Calculated properties

Ba₄Sn₃PbO₁₂ [Im3̄m] | PBE | E_f -2.04 eV per atom
ordered GaSb₀.₅As₀.₅ [Pmn2₁] | r2SCAN | E_f -0.32 eV per atom
β-iron monoboride [Pnma] | LDA | E_f -0.44 eV per atom; vs measured: formation enthalpy -71.2 kJ/mol (powder, 298 K)
Fe5Rh4Cu [P4/m] | AM05 (remark: doubtful: it includes the strain energy of another functional's geometry) | E_f 0.10 eV per atom
CdZn3SeSTe2 [Cm] | PET-OMat-S (machine-learned potential) | E_f -0.56 eV per atom
Mg2CuCd [Fm-3m] | LDA | E_f -0.07 eV per atom
PtCo₂NiSi₈ [R3m] | PET-OMat-S (machine-learned potential) | E_f -0.42 eV per atom
ordered Zr₀.₇₅Hf₀.₂₅O₂ [Pmm2] | PBEsol | E_f -3.57 eV per atom
AlB₂N₃ [C2/m] | LDA (remark: doubtful: it includes the strain energy of another functional's geometry) | E_f -1.14 eV per atom
HgPbBi₂ [P4/mmm] | PBEsol | E_f 0.04 eV per atom
KScTi₂O₆ [I4̄2m] | PBEsol | E_f -2.99 eV per atom
Al2B3N5 [Cm] | MACE-MPA-0 (machine-learned potential) | E_f -1.10 eV per atom
GeBi₂S₂Te₂ [Imm2] | PBEsol | E_f -0.13 eV per atom
Ca₃MnRhO₆ [C2/c] | PBE+U | E_f -2.56 eV per atom
niobium nitride [P6₃mc] | r2SCAN (remark: doubtful: it includes the strain energy of another functional's geometry) | E_f -0.95 eV per atom; vs measured: NbN (hexagonal): formation enthalpy -55.9 kcal/mol (298 K)
V₈CN [P4/mmm] | PBE | E_f -0.31 eV per atom
Mn₅ZnO₈ [F4̄3m] | PBEsol | E_f -1.63 eV per atom
TiSi₃O₈ [P6̄m2], ordered P6̄m2 structure with 50% unlike-atom pairs | PBE (remark: doubtful: it includes the strain energy of another functional's geometry) | E_f -2.77 eV per atom
In3GaAlN5 [Cm] | LDA (remark: doubtful: it includes the strain energy of another functional's geometry) | E_f -0.33 eV per atom
TiNbN₂ [P4/mmm] | rev-vdW-DF2 | E_f -1.58 eV per atom
cubic double perovskite ScPb₂SbO₆ | PBE | E_f -1.81 eV per atom
Au₂CuInSn₄ [Pmn2₁] | rSCAN (remark: doubtful: it includes the strain energy of another functional's geometry) | E_f 0.00 eV per atom
tungsten mononitride [C2/m] | revPBE (remark: doubtful: it includes the strain energy of another functional's geometry) | E_f 0.05 eV per atom; vs measured: WN (δ, WC-type, P-6m2): formation enthalpy -24.5 kJ/mol (298 K)
PtCu2 [I4/mmm] | PBE (remark: doubtful: it includes the strain energy of another functional's geometry) | E_f -0.08 eV per atom
PbCdSeTe [R3m] | SCAN (remark: doubtful: it includes the strain energy of another functional's geometry) | E_f -0.44 eV per atom
CuMnTe₂ [R3̄m] | LDA (remark: doubtful: it includes the strain energy of another functional's geometry) | E_f 0.17 eV per atom
GeBiGaTe4 [I-4m2] | WC | E_f -0.03 eV per atom
Cs2SeBr6 [Fm-3m] | PET-MAD-S 1.6 (machine-learned potential) | E_f -1.23 eV per atom
NbMoS₄ [P6̄m2] | PBE+D3(BJ) | E_f -1.07 eV per atom
Ni₄Al₂BiSb [Pm] | PBE (remark: doubtful: it includes the strain energy of another functional's geometry) | E_f -0.19 eV per atom
HfZrNO [R3m] | PBE | E_f -2.12 eV per atom
ScCoBC [P4mm] | MACE-MPA-0 (machine-learned potential) | E_f -0.37 eV per atom